Simulation summary

Experimentally, MgTe (P63mc) at ambient pressure has a volume of 32.42 Å³/atom (diffraction).
Q: What does PET-MAD-S 1.6+D3(BJ) (machine-learned potential) give for wurtzite MgTe (space group P63mc) (at 1 GPa)?
A: The average volume per atom is 32.3 Å³ per atom.

Q: What does PET-OMat-S (machine-learned potential) give for Nb4W5 (space group P-3m1)?
A: The average volume per atom is 17.0 Å³ per atom.

Task: estimate the LDA result for inverse perovskite Ti3InN.
Answer: average volume per atom 13.9 Å³ per atom

Task: estimate the HSE06 result for TaMo2N (space group C2/m) (lattice fixed to that of TaV2N).
Answer: computed energy gap 0.00 eV

Task: estimate the r²SCAN result for MgCN2 (space group R-3m) (+1% uniaxial strain along [0001], other dimensions held).
Answer: strain energy 1.281 meV/atom and longitudinal stress in uniaxial tension (+) or compression (−) 4.058 GPa

Q: What does PBEsol give for Mg3AuAl3Si2 (space group P-62m)?
A: The bulk modulus is 85 GPa.

Q: What does HSE12 give for Y6O (space group P-31m)?
A: The computed energy gap is 0.00 eV.

Task: estimate the HSE06 result for BaCuAs (space group P-6m2) (lattice fixed to that of BaPdAs).
Answer: computed energy gap 0.42 eV

Task: estimate the DD-r2SCANH result for SrAs2O6 (space group P-31m).
Answer: computed energy gap 7.26 eV

Task: estimate the mBEEF result for TaW2MoP4 (space group P3m1).
Answer: average volume per atom 14.4 Å³ per atom

Q: What does LDA (VWN) give for BiSbS2F2 (space group Pmn2_1) (remark: doubtful: it includes the strain energy of another functional's geometry)?
A: The formation energy referenced to the Pnma phases of BiSF and SbSF is 4.077 meV/atom.

Task: estimate the PBEsol result for ordered Hg0.5Cd0.5Se (space group Pmc2_1) (remark: without LO-TO splitting).
Answer: highest Γ-point phonon frequency 188 1/cm

Q: What does HSE06 give for La4PAsSb2 (space group P2/m) (-0.5% uniaxial strain along [001])?
A: The average volume per atom is 31.5 Å³ per atom.

Q: What does r²SCAN give for LiO8 (space group Cm) (remark: without LO-TO splitting)?
A: The highest Γ-point phonon frequency is 1541 1/cm.

Q: What does vdW-DF-cx give for BaY2O4 (space group Fd-3m) (remark: doubtful: it includes the strain energy of another functional's geometry)?
A: The E_f is -3.55 eV atom⁻¹.

Measurements on unstrained MoGe2 (Pnma) find a volume of 15.65 Å³/atom (diffraction).
Q: What does r²SCAN give for beta-MoGe2 (space group I4/mmm) (-3.6% uniaxial strain along [100])?
A: The average volume per atom is 14.7 Å³ per atom.